First-principles data

compound & space group & case & theory & result & experiment \\
\hline
BaCaBiBr & R-3m & - & r²SCAN & formation energy -1.71 eV/atom & - \\
bismuth sulfide bromide & P6_3mc & - & r2SCAN50 & calculated smallest direct gap 4.404 eV & BiSBr (Pnma): smallest direct gap = 2.03 eV (film, photothermal deflection spectroscopy) \\
IrHfGe & P-6m2 & - & MACE-MPA-0 (machine-learned potential) & elastic constant C44 48.50 GPa; Poisson's ratio (Hill average) 0.346; longitudinal speed of sound in a polycrystal 4.181 km/s; transverse speed of sound in a polycrystal 2.027 km/s; elastic Debye temperature 265.2 K & IrHfGe (Pnma): Debye temperature = 301 K (polycrystal, calorimetric, T^3 term of low-temperature specific heat) \\
ZrTe & P4/nmm & +1.2% biaxial strain in the (001) plane & LDA & volume 23.6 Å³/atom & unstrained ZrTe (P-6m2): volume = 23.63 Å³/atom (diffraction) \\